PBE+D3(BJ) run on monoclinic MoW₃S₄Se₄ (space group Cm, no. 8), -0.8% (100) biaxial strain finished: hole mass (harmonic mean over directions) = 0.825 m_e, energy relative to the unstrained cell = 2.093 meV/atom, mean in-plane stress, positive in tension = -2.143 GPa
DFT (r2SCAN) run on rhombohedral GaInAs₂ (space group R-3m, no. 166) finished: density = 6.638 g/cm³, mean distance to the nearest neighbour = 2.717 Å, lattice constant a = 3.886 Å, lattice constant c = 19.19 Å, mean distance from the As site to its 6 nearest neighbours = 2.757 Å
DFT (LDA) run on Sn2S3Se (space group Cm), at 6 GPa (remark: doubtful) finished: hole mass (harmonic mean over directions) = 0.681 m_e
DFT (PBE) run on H2TaNbO6 (space group R3) (remark: without LO-TO splitting) finished: top optical phonon = 1264 cm⁻¹
rSCAN run on orthorhombic GeNb₃C₃Sn (space group Pmm2, no. 25) finished: volume = 17 Å³ per atom
DFT (PBEsol) run on monoclinic K₂O₆BrCl (space group Cm, no. 8) (remark: doubtful) finished: mean electron mass = 0.78 electron masses
GFN1-xTB (tight binding) run on W4S5Se3 (space group Cm) finished: volume = 18 Å³ per atom
DFT (LDA) run on trigonal AlB₂As₃ (space group P3m1, no. 156), (0001) in-plane biaxial strain of +1.6%, no out-of-plane cell relaxation finished: density of states within about 0.4 eV of the Fermi level = 0.209 states/eV per atom, energy relative to the unstrained cell = 7.843 meV/atom, mean in-plane stress, positive in tension = 4.525 GPa
SevenNet-0 (machine-learned potential) run on MnCuAl4 (space group I422) finished: volume = 15 Å³ per atom
rev-vdW-DF2 run on monoclinic MoWTe₄ (space group C2/m, no. 12), ε_[001] = +0.8%, uniaxial finished: longest distance from Mo to its first shell of neighbours = 2.741 Å, mean transverse strain = -0.167 %
DFT (PBE) run on tetragonal Ni₃Pt₃FeCr (space group P-4m2, no. 115) finished: calculated band gap = 0.0 eV
DFT (PBE) run on rhombohedral HfAl₂BaO₆ (space group R32, no. 155), at 12 GPa finished: mean electron mass = 0.57 electron masses
DFT (PBEsol) run on HfZr2Cr (space group Pmmm), -2% biaxial strain in the (010) plane finished: lattice constant a = 3.232 Å, lattice constant b = 4.883 Å, lattice constant c = 4.780 Å, density = 9.090 g/cm³, mean distance to the nearest neighbour = 2.885 Å, shortest distance from Cr to its first shell of neighbours = 2.885 Å
RPBE run on tetragonal BVO₄ (space group I-4, no. 82), at 2 GPa finished: calculated band gap = 2.9 eV
DFT (LDA) run on monoclinic ReMoS₂Se₂ (space group Cm, no. 8) finished: density of states within about 0.4 eV of the Fermi level = 0.401 states/eV per atom
DFT (PBE) run on WRu (space group P4/mmm) finished: volume = 15 Å³ per atom
DFT (PBEsol) run on cubic MnZn₃ (space group Pm-3m, no. 221) (remark: not the ground state) finished: volume = 13 Å³ per atom [experiment: volume 14.38 Å³/atom (diffraction)]
DFT (PBEsol) run on tetragonal IrRu (space group P4/mmm, no. 123), +0.75% (001) biaxial strain finished: strain normal to the (001) plane = -0.604 %
DFT (PBE) run on MoSSe, 2D sheet finished: calculated band gap = 1.7 eV
r2SCAN+rVV10 run on paraelectric antimony sulfoiodide (space group Pnma, no. 62), ε_[010] = +2.4%, uniaxial finished: hole mass (harmonic mean over directions) = 0.535 m_e, energy relative to the unstrained cell = 2.809 meV/atom, uniaxial stress, positive in tension = 1.249 GPa
SevenNet-l3i5 (machine-learned potential) run on orthorhombic VZrHfN₃ (space group Imm2, no. 44) finished: lowest optical phonon at the zone centre (negative if imaginary) = 127.5 cm⁻¹
PET-OMat-S (machine-learned potential) run on wurtzite indium antimonide (space group P6₃mc, no. 186) finished: volume = 37 Å³ per atom [experiment: InSb (F-43m): volume 33.98 Å³/atom (diffraction)]
DFT (PBEsol) run on orthorhombic Sn₂Ag₃Ni₃ (space group Pmm2, no. 25), +0.5% (010) biaxial strain finished: lattice constant a = 4.455 Å, lattice constant b = 5.636 Å, lattice constant c = 4.873 Å, density = 10.00 g/cm³, mean distance to the nearest neighbour = 2.706 Å, shortest distance from Ni to its first shell of neighbours = 2.635 Å
PET-MAD-S 1.6 (machine-learned potential) run on rhombohedral GaInZn₃O₆ (space group R3m, no. 160) finished: volume = 12 Å³ per atom
DFT (PBEsol) run on rhombohedral HfSi₅N₈ (space group R-3m, no. 166) finished: density = 5.575 g/cm³, mean distance to the nearest neighbour = 1.843 Å, lattice constant a = 5.634 Å, lattice constant c = 14.01 Å, mean distance from the Hf site to its 6 nearest neighbours = 2.078 Å
PET-OMat-S (machine-learned potential) run on fluorite-type cobalt disilicide, -3% (001) biaxial strain finished: lowest optical phonon at the zone centre (negative if imaginary) = 281.1 cm⁻¹
DFT (PBEsol) run on orthorhombic Ni₂CoMn (space group Pmmm, no. 47), ε_[100] = -2.4%, uniaxial finished: longest distance from Ni to its first shell of neighbours = 2.517 Å, mean transverse strain = 0.564 %
r2SCAN+rVV10 run on Ca2BiNbO6 (space group Amm2) finished: volume = 21 Å³ per atom
DFT (PBEsol) run on LiNbO3 (space group P4/mbm) (remark: doubtful: it includes the strain energy of another functional's geometry) finished: energy of formation = -2.5 eV per atom [experiment: LiNbO3 (R3c): formation enthalpy -1338 kJ/mol]
PET-OMat-S (machine-learned potential) run on tetragonal Ni₃Pt₃Fe₂ (space group P4mm, no. 99), (001) in-plane biaxial strain of +2%, no out-of-plane cell relaxation finished: energy relative to the unstrained cell = 13.05 meV/atom, mean in-plane stress, positive in tension = 7.799 GPa
PBE+D3(BJ) run on alpha-tin monoxide (space group P4/nmm, no. 129), ε_[001] = +1.6%, uniaxial finished: volume = 18 Å³ per atom [experiment: unstrained SnO (P4/nmm): volume 17.48 Å³/atom (diffraction)]
DFT (PBEsol) run on hexagonal Ge₃Si₃N₈ (space group P-6, no. 174), ε_[0001] = -0.5%, uniaxial finished: lowest optical phonon at the zone centre (negative if imaginary) = 136.1 cm⁻¹, mean electronic relative permittivity = 4.717